Computed values

When PdSn (P63/mmc) is calculated with PET-OMat-S (machine-learned potential), the volume is 20.7 Å³/atom. When PdSn (Pnma) is measured, the volume is 18.74 Å³/atom (diffraction). When WAu5 (Cmmm) is calculated with r²SCAN+SOC, the volume is 17.1 Å³/atom.